## C4H4As8 (P21/c)
LAK results
theoretical electronic band gap: 0.77 eV

## MnAu2Al intermetallic (Pmmm)
r²SCAN results
theoretical electronic band gap: 0.00 eV

## Ba6Ni5O15 (R32), at 9 GPa
HSE results
theoretical electronic band gap: 2.39 eV

## LaLu2NbO7 (lanthanum lutetium niobium oxide) (Cmcm)
HSE results
theoretical electronic band gap: 4.42 eV

## AlSn (P-6m2), on the lattice of InSn
HSE results
theoretical electronic band gap: 0.00 eV

## chalcostibite CuSbS2, under an applied pressure of 1.5 GPa
HSE results
theoretical electronic band gap: 1.75 eV
experiment: CuSbS2 (Pnma) at ambient pressure: band gap 1.5 eV

## alpha-cristobalite GeO2 (P41212)
evGW0@r²SCAN results
theoretical electronic band gap: 6.80 eV
experiment: GeO2 (rutile, P42/mnm): band gap 4.6 eV (single crystal, spectroscopic ellipsometry)

## gamma-TeO2 (P212121)
LDA results
theoretical electronic band gap: 2.99 eV
experiment: TeO2 (α, P41212): optical gap 3.75 eV